* Cd3BeS2Se2 (space group Cmm2): r²SCAN static k value 9.5
* trigonal SnSSe (space group P-3m1), biaxially strained by -2.4% in the (0001) plane: PBE+D3(BJ) (remark: doubtful) static k value 16.9
* trigonal ScInN2 (space group P-3m1), uniaxial [0001] strain of -1.2%: GGA-PBE (remark: doubtful) static k value 46.1
* trigonal LaScO3 (space group P3m1): GGA-PBEsol static k value 23.7; vs experiment: LaScO3 (Pnma): static permittivity 30 (298 K)
* rhombohedral Tl3SbS3 (space group R3m), uniaxial [11-20] strain of +0.75%: GGA-PBEsol (remark: doubtful) static k value 25.2
* hexagonal MgS2 (space group P63/mmc): GGA-PBE (remark: doubtful) static k value 9.4
* trigonal ZrPCl (space group P3m1), biaxially strained by +1.6% in the (0001) plane: PBE+D3(BJ) static k value 21.7
* RbO3Cl (space group R3m), +0.8% uniaxial strain along [1-100]: GGA-PBE static k value 5.7
* cubic CeOS (space group F-43m): GGA-PBE (remark: doubtful) static k value 73.1
* trigonal MgZnSSe (space group P3m1), biaxially strained by -1.2% in the (0001) plane: GGA-PBEsol static k value 8.2
* trigonal Sc2InN3 (space group P-3m1), biaxially strained by +2% in the (0001) plane: r2SCAN+D3(BJ) static k value 46.4
* tetragonal Zn4SeTe3 (space group P-4m2): GGA-PBEsol (remark: doubtful) static k value 11.6
* cubic CdF2: PBEsol+D3(BJ) static k value 7.9; vs experiment: static permittivity 8.33 (fluorite, 298 K)
* tetragonal InGa2AlP4 (space group P-4m2), uniaxial [001] strain of +4.5%: GGA-PBEsol (remark: doubtful) static k value 13.1
* tetragonal CdZnS2 (space group P-4m2), under an applied pressure of 4.5 GPa: GGA-PBE static k value 9.1
* trigonal CsAu3Se2 (space group P-3m1), -2.25% biaxial strain in (10-10), no Poisson relaxation: GGA-PBEsol static k value 9.7
* hexagonal YCl3 (space group P63/m): GGA-PBEsol static k value 9.1
* 2H-CuAlO2 (space group P63/mmc), at 10 GPa: GGA-PBEsol static k value 9.5; vs experiment: CuAlO2 (R-3m) at ambient pressure: static permittivity 9.3 (single crystal, in the basal plane, infrared reflectance and fringe fit)
* rock-salt CsCl (space group Fm-3m), on the lattice of CsBr: GGA-PBEsol static k value 9.3; vs experiment: unstrained CsCl (Pm-3m): static permittivity 7.2
* cubic Mg4HfSiO8 (space group F-43m): GGA-PBEsol static k value 9.4
* hexagonal KMgBO3 (space group P63/mmc): GGA-PBEsol static k value 7.9
* alpha-PbO2-type GeO2 (space group Pbcn): GGA-PBE static k value 15.2; vs experiment: GeO2 (P42/mnm): static permittivity 14.5 (single crystal, in the basal plane, infrared reflectance)
* ScTlS2 (space group P63/mmc), +1.2% biaxial strain in the (10-10) plane: GGA-PBE static k value 35.3
* trigonal CaH12O6Br2 (space group P321), uniaxial [0001] strain of -0.5%: GGA-PBEsol static k value 7.9
* BeO (space group F-43m), +1.6% biaxial strain in the (111) plane, other dimensions held: GGA-PBE static k value 7.6; vs experiment: unstrained BeO (P63mc): static permittivity 6.4 (ceramic, 298 K)
* anatase-type SnO2: revPBE+D3(BJ) static k value 10.0; vs experiment: SnO2 (P42/mnm): static permittivity 9 (ceramic)
* cubic MgCaAl4O8 (space group F-43m): GGA-PBEsol static k value 9.0
* rhombohedral AlGaF6 (space group R-3), +2.25% biaxial strain in (0001), no Poisson relaxation: GGA-PBE static k value 5.8
* hexagonal LaCl3, biaxially strained by -0.8% in the (0001) plane: GGA-PBE static k value 10.1; vs experiment: unstrained LaCl3 (hexagonal, P63/m): static permittivity 9.66 (single crystal, along c, 293 K, IR reststrahlen reflection fit)
* rhombohedral SnSiC2 (space group R3m): BLYP static k value 12.3
* tetragonal SiS2, biaxially strained by +1.6% in the (001) plane: GGA-PBE static k value 7.4
* orthorhombic Al4P3As (space group Amm2): GGA-PBE static k value 10.7